{"formula": "PbSiC₂", "sg": "P4̄m2, no. 115", "xc": "DFT-PBE", "lowest optical phonon frequency at Γ (imaginary shown as negative) [cm-1]": 186.9}
{"formula": "ordered Sn₀.₅Si₀.₅O₂", "sg": "Cmmm, no. 65", "case": "+0.5% [100] uniaxial strain", "xc": "DFT-PBE", "lattice constant a [angstrom]": 6.360, "lattice constant b [angstrom]": 6.508, "lattice constant c [angstrom]": 2.972, "ρ [g cm⁻³]": 5.691, "mean nearest-neighbour distance [angstrom]": 1.858, "min. Si–1NN distance [angstrom]": 1.784}
{"formula": "NiHgF₃", "sg": "Pm3̄m, no. 221", "case": "ferromagnetic configuration", "xc": "DFT-PBE", "net magnetic moment μ [μB/atom]": 0.41}
{"formula": "Ti₂CSi", "sg": "Pmmn, no. 59", "xc": "PET-MAD-S 1.6 (machine-learned potential)", "lowest optical phonon frequency at Γ (imaginary shown as negative) [cm-1]": -116.5}
{"formula": "NaLaHf₂O₆", "sg": "I4̄2m, no. 121", "xc": "HSE06@PBE", "calculated band gap [eV]": 6.00}
{"formula": "Rh₂CoPtAl₄", "sg": "P4/mmm, no. 123", "xc": "WC", "net magnetic moment μ [μB/atom]": 0.07}
{"formula": "PAsO₄", "sg": "Pnma, no. 62", "case": "(100)-plane biaxial strain: -3%", "xc": "r2SCAN+D3(BJ)", "lattice constant a [angstrom]": 8.551, "lattice constant b [angstrom]": 4.883, "lattice constant c [angstrom]": 6.902, "ρ [g cm⁻³]": 3.915, "mean nearest-neighbour distance [angstrom]": 1.570, "min. P–1NN distance [angstrom]": 1.479, "experiment": "PAsO4 (Pnma): a = 8.431, b = 5.023, c = 7.204 Å (diffraction, on the paper's own axes)"}
{"formula": "ScAl₂N₃", "sg": "Cm, no. 8", "xc": "PET-MAD-S 1.6 (machine-learned potential)", "volume [Å3/atom]": 11.6}
{"formula": "stishovite (silicon dioxide)", "case": "+1.5% [110] uniaxial strain", "xc": "DFT-PBEsol", "strain energy E_s [meV per atom]": 2.751, "uniaxial stress σ (positive in tension) [GPa]": 7.920}
{"formula": "MgAl2HfO6", "sg": "R32", "xc": "DFT-PBE", "calculated band gap [eV]": 3.70}
{"formula": "LiSbS₂", "sg": "Pmmm, no. 47", "xc": "DFT-PBEsol", "volume [Å3/atom]": 22.0}
{"formula": "YB6", "sg": "Pm-3m", "xc": "PET-MAD-S 1.6 (machine-learned potential)", "volume [Å3/atom]": 9.6}
{"formula": "ordered Ge₀.₅Si₂.₅N₄", "sg": "Pm, no. 6", "xc": "DFT-PBEsol", "directional harmonic mean hole mass ⟨1/m_h*⟩⁻¹ [m0]": 1.068}
{"formula": "C11b niobium disilicide", "case": "(001)-plane biaxial strain: +0.5%", "xc": "PET-OMat-S (machine-learned potential)", "remark": "without LO-TO splitting", "ω_max(Γ) [cm-1]": 328}
{"formula": "WReS₄", "sg": "P6̄m2, no. 187", "xc": "rev-vdW-DF2", "net magnetic moment μ [μB/atom]": 0.06}
{"formula": "wurtzite zinc(II) oxide", "xc": "CHGNet 0.3.0 (machine-learned potential)", "elastic stiffness c44 [GPa]": 30.14, "VRH Poisson's ratio": 0.377, "speed of sound (longitudinal, polycrystalline) [km/s]": 5.505, "transverse sound velocity v_t of the polycrystalline aggregate [km/s]": 2.450, "elastic-constant Debye temperature T_D [K]": 355.6, "experiment": "C44 42.47 GPa (single crystal, 300 K), Poisson's ratio 0.351 (ceramic, 298 K, 0.5% porosity), longitudinal speed of sound 6400 m/s, or 6.4 km/s (hexagonal, point group 6mm, single crystal, extensional mode), transverse speed of sound 2945 m/s, or 2.945 km/s (single crystal, thickness shear mode), Debye temperature 440 K (calorimetric, adiabatic calorimetry below 20 K)"}
{"formula": "Be₅Sc", "sg": "P6/mmm, no. 191", "case": "(0001)-plane biaxial strain: -0.5%", "xc": "RPBE", "electronic DOS in a window of about ±0.2 eV centered on the Fermi energy [states/eV per atom]": 0.276}
{"formula": "CuCoCrO₄", "sg": "Cmcm, no. 63", "xc": "PBE+U", "E_f [eV/atom]": -1.38}
{"formula": "WTi3O8", "sg": "Cm", "xc": "MACE-MPA-0 (machine-learned potential)", "lowest optical phonon frequency at Γ (imaginary shown as negative) [cm-1]": -39.10}
{"formula": "Hf4C3N", "sg": "Pm-3m", "xc": "DFT-PBEsol", "E_f [eV/atom]": -1.28}
{"formula": "SrPbTi2O6", "sg": "I4mm", "xc": "DFT-PBEsol", "E_f [eV/atom]": -2.84}
{"formula": "ZrMo3Fe3Ge6", "sg": "Cmm2", "case": "+2.4% shear strain between [010] and [100]", "xc": "DFT-PBE", "remark": "not the ground state", "mean nearest-neighbour distance [angstrom]": 2.605, "min. Ge–1NN distance [angstrom]": 2.549, "longest Ge bond length in the first coordination shell [angstrom]": 2.892}
{"formula": "BiInN₂", "sg": "R3̄m, no. 166", "xc": "PET-OMat-S (machine-learned potential)", "elastic stiffness c44 [GPa]": 56.58, "VRH Poisson's ratio": 0.330, "speed of sound (longitudinal, polycrystalline) [km/s]": 4.863, "transverse sound velocity v_t of the polycrystalline aggregate [km/s]": 2.447, "elastic-constant Debye temperature T_D [K]": 331.3}
{"formula": "gold monoiodide (AuI)", "sg": "P6₃mc, no. 186", "xc": "MACE-MPA-0+D3(BJ) (machine-learned potential)", "volume [Å3/atom]": 33.0, "experiment": "AuI (P42/ncm): volume 32.48 Å³/atom (diffraction)"}
{"formula": "CdZnNb₂S₇", "sg": "C2, no. 5", "case": "(001)-plane biaxial strain: +0.75%", "xc": "PBE0@PBE", "calculated direct gap E_g,dir [eV]": 2.298}
{"formula": "ScSb3Se3Te3", "sg": "Cm", "xc": "PBE+D3(BJ)", "conduction-band effective mass [m0]": 0.21}
{"formula": "zirconium mononitride (ZrN)", "sg": "P6₃/mmc, no. 194", "case": "under biaxial strain of +3% in the (0001) plane, other dimensions fixed", "xc": "PET-OMAD-S (machine-learned potential)", "strain energy E_s [meV per atom]": 34.58, "⟨σ_∥⟩ (tension positive) [GPa]": 15.08}
{"formula": "CuGaPCl", "sg": "I2₁2₁2₁, no. 24", "case": "under biaxial strain of -1.5% in the (001) plane, other dimensions fixed", "xc": "GLLB-SC", "remark": "doubtful", "conduction-band effective mass [m0]": 0.45}
{"formula": "TiS", "sg": "P63/mmc", "case": "-1.6% uniaxial strain along [0001]", "xc": "DFT (LDA)", "electronic DOS in a window of about ±0.2 eV centered on the Fermi energy [states/eV per atom]": 0.621}
{"formula": "PtAl3", "sg": "Cmmm", "xc": "DFT-PBE", "calculated band gap [eV]": 0.00}
{"formula": "In₂GaSb₃", "sg": "Imm2, no. 44", "xc": "PET-OMat-S (machine-learned potential)", "E_f [eV/atom]": -0.11}
{"formula": "HfSn3O6", "sg": "P4/mmm", "case": "at 4 GPa", "xc": "DFT (LDA)", "calculated direct gap E_g,dir [eV]": 1.779}